Simulation summary

DFT (LDA) gives Ba2TiZrO6 (P4/mmm, no. 123) (remark: doubtful: it includes the strain energy of another functional's geometry) a ΔH_f of -3.63 eV per atom.
HSEsol gives ε-FeSi (P2_13, no. 198) (ε_[001] = -1%, uniaxial) (remark: doubtful: the k-points may have missed a band edge, or a crossing of bands) a calculated energy band gap of 1.37 eV. When unstrained FeSi (cubic B20, P213) is measured, the band gap is 0.07 eV (single crystal, infrared reflectivity).
r2SCAN+rVV10 predicts that tetragonal PbSnF4 has a direction-averaged hole mass m_h (harmonic mean) of 2.248 mₑ.
HSE06@PBE gives ReNCl4 (I4, no. 79) a calculated minimum direct energy gap of 2.269 eV.
DFT-PBEsol gives CsKMgSe2 (P-4m2, no. 115) (at 1.5 GPa) a V/N of 31.7 Å³ per atom.
EAM (force field) predicts that Fe5Co4Ni (P4/mmm, no. 123) (under biaxial strain of +1% in the (001) plane) has an E_strain of 0.796 meV per atom and a mean in-plane stress σ_∥ (positive = tensile) of 1.144 GPa.
DFT-PBEsol predicts that RhCo11 (Pmm2, no. 25) has a V/N of 10.7 Å³ per atom.
HSE06@PBE gives ZrSe2 (P4_2/nmc, no. 137) a calculated minimum direct energy gap of 1.507 eV. In the lab, ZrSe2 (P-3m1) shows a smallest direct gap of 1.61 eV.
DFT (LDA) predicts that Ni3SnBi (P-6m2, no. 187) has a ΔH_f of 0.09 eV per atom.
DFT-PBEsol gives Sc3In2N5 (I4/mmm) (+1.5% biaxial strain in the (110) plane) a V/N of 12.0 Å³ per atom.
DFT-PBE predicts that breithauptite (NiSb) (P6_3/mmc, no. 194) (under biaxial strain of -0.75% in the (0001) plane) has a calculated energy band gap of 0.00 eV.
DFT-PBEsol gives SrCu2Sb2 (P4/nmm, no. 129) (under biaxial strain of -1% in the (001) plane) a calculated energy band gap of 0.00 eV. Experimentally, unstrained SrCu2Sb2 (P4/nmm) has a band gap of 0 eV (a metal, no gap).
DFT-PBE predicts that YbReMnSb2 (P3m1, no. 156) (ε_[0001] = -1.5%, uniaxial) has a V/N of 23.1 Å³ per atom.
DFT-PBE gives BaTiO3 (C222_1, no. 20) (ε_[001] = +1%, uniaxial) a lattice parameter a of 5.846 Å, a length of lattice vector b of 9.988 Å, a cell length c of 14.28 Å, a crystal density of 5.571 g/cm^3, a ⟨d_NN⟩ of 2.084 Å and a minimum first-shell coordination distance d_min of O of 1.855 Å. Experimentally, unstrained BaTiO3 (tetragonal, P4mm) has a density of 6.02 g/cm³ (calculated from crystal structure).
DFT-r2SCAN predicts that K2HfMoS6 (P4/mmm) (at 6 GPa) has a lattice parameter a of 4.770 Å, a cell length c of 9.489 Å, a crystal density of 4.192 g/cm^3, a ⟨d_NN⟩ of 2.550 Å and a ⟨d_NN⟩ (Hf site, 6-fold coordination) of 2.407 Å.
PBE+U gives Eu6Zn23Si (Fm-3m, no. 225) a largest atomic spin magnetic moment of 6.730 μ_B.
HSE06@PBE predicts that ordered AlSe0.75S0.25 (P3m1, no. 156) has a calculated minimum direct energy gap of 3.069 eV.
TPSS predicts that BiRuO3 (R3c, no. 161) (remark: doubtful: it includes the strain energy of another functional's geometry) has a ΔH_f of -1.00 eV per atom.
rigid-ion Morse (force field) gives BaSrZr2O6 (P4/mmm, no. 123) (P4/mmm ordered phase, 33% dissimilar pairs) (remark: doubtful: the cells may differ in a second way, such as a distortion that only some of them made, so their differences needn't come from the stated change) an energy relative to the Imm2 ordering of -0.856 meV per atom.
DFT-PBEsol gives La2TiRuO6 (P4/mmm, no. 123) a ΔH_f of -2.77 eV per atom.
DFT-PBEsol gives CrCl2 (Pnn2, no. 34) a longest center-to-vertex distance in the Cl coordination polyhedron of 2.357 Å.
PW91 predicts that YAlN2 (P-3m1) (remark: doubtful: the gap is so narrow that the bands may be crossed or inverted) has a calculated minimum direct energy gap of 0.881 eV.
DFT (LDA) predicts that Ba2LuNbO6 (Fm-3m) has a V/N of 14.1 Å³ per atom.
PBE+U predicts that RuOS (Cmmm, no. 65) has an average DOS within approximately ±0.2 eV of the Fermi level of 0.682 states/eV per atom.
DFT-PBEsol gives TiVMnFe (P4mm, no. 99) (at 5 GPa) (remark: doubtful: the average over energy may be far from the value at the Fermi level itself, and can even change the other way) an average DOS within approximately ±0.2 eV of the Fermi level of 0.286 states/eV per atom.
DFT-PBEsol gives Zr2HfTiO8 (Immm) (-1.6% biaxial strain in the (001) plane) a direction-averaged hole mass m_h (harmonic mean) of 2.016 mₑ, an E_strain of 12.50 meV per atom and a mean in-plane stress σ_∥ (positive = tensile) of -10.35 GPa.
DFT-PBEsol predicts that CsI3 (I4/mmm, no. 139) has a crystal density of 5.214 g/cm^3, a ⟨d_NN⟩ of 3.493 Å, a lattice parameter a of 4.940 Å, a cell length c of 13.41 Å and a ⟨d_NN⟩ (Cs site, 4-fold coordination) of 3.493 Å. In the lab, CsI3 (orthorhombic, Pnma) shows a density of 4.47 g/cm³ (298 K).
PET-OMat-S (machine-learned potential) predicts that ordered TiGa0.5Al0.5 (Cmmm, no. 65) (under biaxial strain of -0.75% in the (100) plane) has an E_strain of 1.131 meV per atom and a mean in-plane stress σ_∥ (positive = tensile) of -1.491 GPa.
MACE-MPA-0 (machine-learned potential) predicts that Ni2MnGa (Fm-3m) (+3% biaxial strain in the (111) plane) has a V/N of 12.9 Å³ per atom.
revPBE predicts that SiO2 (P6322) (+2.4% biaxial strain in the (0001) plane, other dimensions held) (remark: doubtful) has a direction-averaged hole mass m_h (harmonic mean) of 1.618 mₑ.
PBE+D3(BJ) predicts that AuInNCl (R3m, no. 160) has a crystal density of 8.535 g/cm^3, a ⟨d_NN⟩ of 2.467 Å, a lattice parameter a of 3.502 Å, a cell length c of 19.85 Å and a ⟨d_NN⟩ (Au site, 3-fold coordination) of 2.663 Å.
MACE-MPA-0 (machine-learned potential) gives Ba2Ge2O5S (Pmm2, no. 25) a lowest zone-center optical phonon frequency (negative if imaginary) of -232.7 cm^-1.